At the DFT-PBE level, NbW3SSe7 (space group P3m1) (uniaxial [1-100] strain of +2%) (remark: doubtful) shows a density of electronic states g(E) within roughly 0.4 eV on either side of the Fermi level of 0.209 states/eV per atom. At the SevenNet-0 (machine-learned potential) level, a two-dimensional structure of MnPTe3 (+3% in-plane biaxial strain) shows an E(ε) − E(0) of 8.513 meV/atom and an average in-plane stress (tensile positive) of 1.078 N/m. According to DFT-PBE, ZnAl6SiN8 (space group Pm) has a ΔE_f of -1.20 eV per atom. At the DFT-PBE level, CoNi3Si8 (space group Pmmm) (-1% biaxial strain in the (001) plane) shows a density of electronic states g(E) within roughly 0.4 eV on either side of the Fermi level of 0.203 states/eV per atom, an E(ε) − E(0) of 2.420 meV/atom and an average in-plane stress (σ_xx + σ_yy)/2 (tensile > 0) of -2.832 GPa. According to DFT (LDA), a two-dimensional structure of Pb2SSe (uniaxial strain of +2% in the sheet plane, transverse to the shortest primitive vector, no Poisson relaxation) has a theoretical band-gap energy of 1.38 eV. According to MACE-MPA-0 (machine-learned potential), Cu2ZnSiO4 (space group P-3m1) has a cell volume per atom of 10.9 Å³/atom. According to DFT-PBE, Ti2SiO6 (space group C2) (remark: doubtful) has a hole eff. mass (directional harmonic avg.) of 2.148 m_0. According to DFT-PBEsol, CoNiGeSi (space group Pmmm) (under 6 GPa pressure) has a cell volume per atom of 11.2 Å³/atom. According to DFT (LDA), Mo2SSe2Te (space group P3m1) has a ΔE_f of -0.69 eV per atom. At the DFT-r2SCAN level, Cd2SSe (space group R3m) shows an effective mass of electrons of 0.12 m_0. At the DFT-r2SCAN level, a two-dimensional structure of NbZrS2Te2 shows a workfunction of 4.88 eV. At the DFT-PBE level, Li3Ti2Zn3 (space group P4mm) shows a cell volume per atom of 16.1 Å³/atom. According to DFT (LDA), Sb2Se2Te (space group R-3m) has a cell volume per atom of 27.3 Å³/atom. When Sb2Se2Te (R3m) is measured, the volume is 28.79 Å³/atom (diffraction). According to DFT-PBE, zinc blende CdS (uniaxial [111] strain of -0.75%) (remark: without LO-TO splitting) has a highest Γ-point phonon frequency of 219 1/cm. In the lab, CdS (F-43m) shows a highest zone-centre phonon of 246 cm⁻¹ (film, 4.1 nm, 100 K, in situ resonant Raman). At the DFT-PBEsol level, cinnabar-type HgSe (space group P3_121) ((10-10) biaxial strain, ε = +1.5%) (remark: doubtful) shows a direction-averaged optical dielectric constant of 13.39 and a n_avg (long-wavelength limit, mean over directions) of 3.659. Measurements on HgSe (F-43m) find an electronic permittivity of 14 (2.4e+18 carriers per cm³, at 16300 nm, lattice part, derived from reflection minimum and measured electron mass, plasma reflection minimum). Measurements on unstrained HgSe (F-43m) find a refractive index of 3.46 (at 589 nm). At the DFT-PBE level, Sc2OSeTe (space group P1) (remark: doubtful: it includes the strain energy of another functional's geometry) shows a relative energy E_rel (reference: R3m ordering) of -0.144 meV/atom. At the DFT-PBEsol level, quartz-type BeF2 (space group P3_121) shows a theoretical E_g^dir of 8.489 eV. At the revPBE level, Ga2NAs (space group C2/m) shows a cell volume per atom of 18.3 Å³/atom. At the DFT-PBE level, InGa3Al2N6 (space group P3m1) ((0001) biaxial strain, ε = +2.25%) shows a length of lattice vector a of 3.314 angstrom, a c lattice constant of 15.73 angstrom, a crystallographic density D_x of 5.129 g/cm^3, a ⟨d_NN⟩ of 1.964 angstrom, a shortest Ga nearest-neighbour distance of 1.978 angstrom and a distance from gallium to the furthest atom in its first coordination sphere of 2.012 angstrom. At the PET-OMat-S (machine-learned potential) level, MnPtIn (space group P6_3/mmc) shows a cell volume per atom of 17.5 Å³/atom. According to DFT-HSE06, MgFe2O4 (space group I4_1/amd) (uniaxial [100] strain of -2.4%) has a magnetic moment per atom of 0.00 Bohr magnetons per atom. Experimentally, unstrained MgFe2O4 (spinel, Fd-3m) has a saturation moment per atom of 0.157 μB (extrapolated to 0 K). At the PBE+U level, CsFeTiF6 (space group Imma) shows a magnetic moment per atom of 0.56 Bohr magnetons per atom. At the DFT-r2SCAN level, rutile TiO2 (space group P42/mnm) (+0.5% biaxial strain in the (001) plane) (remark: without LO-TO splitting) shows a highest Γ-point phonon frequency of 803 1/cm. Measurements on unstrained TiO2 (rutile, P42/mnm) find a highest zone-centre phonon of 826 cm⁻¹ (B2g, highest Raman-active mode). At the PET-OMAD-S (machine-learned potential) level, Cd3Zn3S5Se (space group Cm) ((001) biaxial strain, ε = +0.5%) shows an E(ε) − E(0) of 0.377 meV/atom and an average in-plane stress (σ_xx + σ_yy)/2 (tensile > 0) of 0.520 GPa. At the WC level, MnCoP (space group P-62m) shows a magnetic moment per atom of 1.00 Bohr magnetons per atom. In experiments on MnCoP (Pnma), the saturation moment per atom is 1 μB (approximate). According to DFT-HSE06, Ge2Sc2S2Te3 (space group Cm) (under 6 GPa pressure) has a theoretical band-gap energy of 0.78 eV. At the PW91 level, Ge2As2STe4 (space group Cm) (remark: doubtful: it includes the strain energy of another functional's geometry) shows a ΔE_f of -0.02 eV per atom. According to revPBE, Al2AsSb (space group P-4m2) has a bulk modulus B of 54 GPa. According to DFT (LDA), CdSnO2 (space group Imma) has a theoretical E_g^dir of 0.968 eV. At the PBE+D3 level, Al4B3P7 (space group Cm) shows a theoretical band-gap energy of 0.89 eV. According to LAK, Sc2InN3 (space group C2/m) has a theoretical E_g^dir of 1.754 eV. At the PET-OMat-S (machine-learned potential) level, Zn2SSe (space group P3m1) (uniaxial [11-20] strain of +1.5%) shows a cell volume per atom of 22.0 Å³/atom.